DFT results

InScAl2N4 (P3m1) was studied in MACE-MPA-0 (machine-learned potential) (remark: without LO-TO splitting), where its highest phonon wavenumber at q = 0 (without LO–TO splitting) equals 743 cm-1.
HfMnAuRh (F-43m) was studied in PET-OMat-S (machine-learned potential) (remark: without LO-TO splitting), where its highest phonon wavenumber at q = 0 (without LO–TO splitting) equals 166 cm-1.
Within GGA-PBEsol, orthorhombic In2W3O12 (+3% biaxial strain parallel to (001), zero out-of-plane strain) (remark: without LO-TO splitting) is found to have a highest phonon wavenumber at q = 0 (without LO–TO splitting) of 991 cm-1.
Within PET-OMat-S (machine-learned potential), Sr2Ti2Sb2OF2 (I4/mmm) (+2.25% isotropic strain within the (001) plane) (remark: without LO-TO splitting) is found to have a highest phonon wavenumber at q = 0 (without LO–TO splitting) of 388 cm-1.
W2Pd2AgAu (Imma) was studied in EAM (force field) (remark: without LO-TO splitting), where its highest phonon wavenumber at q = 0 (without LO–TO splitting) equals 180 cm-1.
LaCoSb (I41md) was studied in SevenNet-l3i5 (machine-learned potential) (remark: doubtful: it relaxed to a cell whose proportions differ from the given one's by over 8%; without LO-TO splitting), where its highest phonon wavenumber at q = 0 (without LO–TO splitting) equals 210 cm-1.
Ce2YMn4Sn4 (Immm) was studied in PET-OMat-S (machine-learned potential) (remark: without LO-TO splitting), where its highest phonon wavenumber at q = 0 (without LO–TO splitting) equals 215 cm-1.
Within PET-OMat-S (machine-learned potential), Sc6IrCo (I4/mmm) (remark: without LO-TO splitting) is found to have a highest phonon wavenumber at q = 0 (without LO–TO splitting) of 251 cm-1.
MgMnTeO6 (P312) was studied in r²SCAN (remark: not the ground state; without LO-TO splitting), where its highest phonon wavenumber at q = 0 (without LO–TO splitting) equals 706 cm-1.
Within PET-OMat-S (machine-learned potential), RuCo4NiGa2 (R-3m) (remark: without LO-TO splitting) is found to have a highest phonon wavenumber at q = 0 (without LO–TO splitting) of 245 cm-1.
Within GGA-PBEsol, GeO2 (P6322) (remark: without LO-TO splitting) is found to have a highest phonon wavenumber at q = 0 (without LO–TO splitting) of 1055 cm-1. When GeO2 (rutile-type, P42/mnm) is measured, the highest zone-centre phonon is 873 cm⁻¹ (300 K, micro-Raman spectroscopy).
TiNi3SiGe (P-6m2) was studied in PET-OMat-S (machine-learned potential) (remark: without LO-TO splitting), where its highest phonon wavenumber at q = 0 (without LO–TO splitting) equals 420 cm-1.